DFT results

According to optB88-vdW, the scandium zirconium titanium oxide Sc4ZrTi2O12 (space group R-3, rhombohedral) (remark: doubtful: it includes the strain energy of another functional's geometry) has a heat of formation of -3.7 eV per atom.
According to DFT (PBEsol), Ca3ZnF8 (space group Pm-3m) has a heat of formation of -3.5 eV per atom.
At the DFT (PBE) level, rocksalt TaC (space group Fm-3m, cubic) shows a heat of formation of -0.7 eV per atom. Experiment gives TaC (Fm-3m) a formation enthalpy of -34 kcal/mol, or -0.737 eV/atom (cubic face-centered).
At the DFT (PBE) level, ordered Ta0.5Nb0.5WO4 (space group Cmmm, orthorhombic) (remark: doubtful: it includes the strain energy of another functional's geometry) shows a heat of formation of -2.2 eV per atom.
At the DFT-LDA level, the scandium indium gallium nitride Sc10InGaN12 (space group C2/m, monoclinic) (remark: doubtful: it includes the strain energy of another functional's geometry) shows a heat of formation of -2.2 eV per atom.
At the SevenNet-0 (machine-learned potential) level, ordered Hf0.5Ti0.5O2 (space group Pmc21, orthorhombic) (remark: doubtful) shows a heat of formation of -3.3 eV per atom. Measurements on HfTiO4 (orthorhombic alpha-PbO2 type, disordered, Pbcn) find a formation enthalpy of -2034 kJ/mol (powder, 298 K, oxide-melt solution calorimetry with tabulated oxide enthalpies).
At the DFT-LDA level, Al4NiCuCo2Ru4 (space group C2/m, monoclinic) (remark: doubtful: it includes the strain energy of another functional's geometry) shows a heat of formation of -0.3 eV per atom.
According to DFT (PBE), the ruthenium cobalt zinc germanide RuCoZnGe (space group F-43m, cubic) (remark: doubtful: it includes the strain energy of another functional's geometry) has a heat of formation of -0.1 eV per atom.
At the DFT (PBE) level, rocksalt LaSb (space group Fm-3m, cubic) shows a heat of formation of -1.3 eV per atom. As measured, LaSb (Fm-3m) has a formation enthalpy of -70.8 kcal/mol (NaCl type).
At the MACE-MPA-0 (machine-learned potential) level, Ru2Fe2PdNi3 intermetallic (space group P4mm, tetragonal) shows a heat of formation of 0.1 eV per atom.
According to DFT-LDA, tetragonal LaVO4 (space group I41/amd) has a heat of formation of -3.3 eV per atom.
According to PET-MAD-S 1.6 (machine-learned potential), Ti4CN (space group I-4m2, tetragonal) has a heat of formation of -1.1 eV per atom.